Formula & Space group & System & experiment & Functional & Remark & Result \\
\hline
HfRuRhGa & #216 & +3% (001) biaxial strain & - & PET-OMat-S (machine-learned potential) & without LO-TO splitting & ω_max(Γ) 205 cm^-1 \\
MgHfAg2 & #225 & - & - & WC & - & calculated energy band gap 0.0 eV \\
GaAlBP3 & #44 & - & - & rSCAN & doubtful: it includes the strain energy of another functional's geometry & ΔHf -0.4 eV per atom \\
Ga2AlPAs2 & #119 & - & - & DFT (PBEsol) & - & mh* (harmonic average over directions) 0.172 mₑ; Hill shear modulus 44.62 GPa; isotropic Young's modulus in the Voigt–Reuss–Hill (VRH) scheme 111.7 GPa; elastic tensor component C11 143.1 GPa; elastic tensor component C12 27.47 GPa \\
CdCN2 & I-4m2 & - & - & RPA@r²SCAN & - & ΔHf 0.2 eV per atom \\
La2AlGe & #5 & - & - & HSE03 & - & mean density of states in a window of roughly ±0.4 eV centred on EF 0.733 states/eV per atom \\
potassium nitrite (KNO2) & #8 & - & - & HSE06 hybrid DFT & - & calculated minimum direct energy gap 4.667 eV \\
Sn2Ge2SSe3 & #160 & - & - & HSE06 hybrid DFT & - & calculated energy band gap 0.4 eV \\
Fe2As & P4/nmm & - & band gap 0 eV (metallic, no gap) & HSE06 hybrid DFT & - & calculated energy band gap 0.0 eV \\
AlGaP2O8 & C2 & - & - & DFT (PBEsol) & without LO-TO splitting & ω_max(Γ) 1186 cm^-1 \\
Zr2TiVN4 & P3m1 & - & - & PBEsol+DMFT & - & long-time d-shell moment in the paramagnet (maximum over sites) 0.364 Bohr magnetons; largest equal-time local magnetic moment of any d shell 1.759 Bohr magnetons; ratio of the quasiparticle effective mass to the band mass 1.222 \\
AlSiCN & #156 & -2.4% (0001) biaxial strain & - & DFT (PBEsol) & - & strain-induced change in total energy 21.06 meV/atom; half-trace of the in-plane stress tensor (compression negative) -13.94 GPa \\
Li2NaInI4 & #10 & - & - & r2SCAN meta-GGA & without LO-TO splitting & ω_max(Γ) 215 cm^-1 \\
Mg2Zn2S3Te & #38 & - & - & HSE06 hybrid DFT & - & ΔHf -1.1 eV per atom \\
NbVW2 & Fm-3m & - & - & DFT (PBEsol) & without LO-TO splitting & ω_max(Γ) 275 cm^-1 \\
Sr2IBr3 & #115 & - & - & AFQMC & - & E_coh 3.798 eV per atom \\
PbMgC2O6 & R-3 & on the lattice of BaMgC2O6 & - & HSE06 hybrid DFT & - & lowest ω_opt(Γ) (< 0 if imaginary) 70.18 cm^-1 \\
TaNi6In & #123 & - & - & HISS+SOC & - & mean density of states in a window of roughly ±0.2 eV centred on EF 0.123 states/eV per atom \\
Mg2Cu3Zn3 & Amm2 & - & - & HSE06 hybrid DFT & - & calculated energy band gap 0.0 eV \\
GeSiS2Se2 & #5 & - & - & SCAN+rVV10 & - & cell volume per atom 24 A^3/atom \\
Sc9Hf2Zr & Immm & -2.25% uniaxial strain along [010] & - & TM & - & mean density of states in a window of roughly ±0.4 eV centred on EF 1.572 states/eV per atom \\
Pt2As & #71 & using the Ni2As cell parameters & - & HSE06 hybrid DFT & - & calculated energy band gap 0.0 eV \\
3R-YCuO2 & - & +1.6% (0001) biaxial strain & unstrained YCuO2 (phase not stated): optical gap 3.5 eV & LDA+U & - & calculated energy band gap 3.2 eV \\
Ga5P3Sb2 & #160 & +2% (11-20) biaxial strain & - & HSE06 hybrid DFT & - & strain-induced change in total energy 9.469 meV/atom; half-trace of the in-plane stress tensor (compression negative) 3.101 GPa \\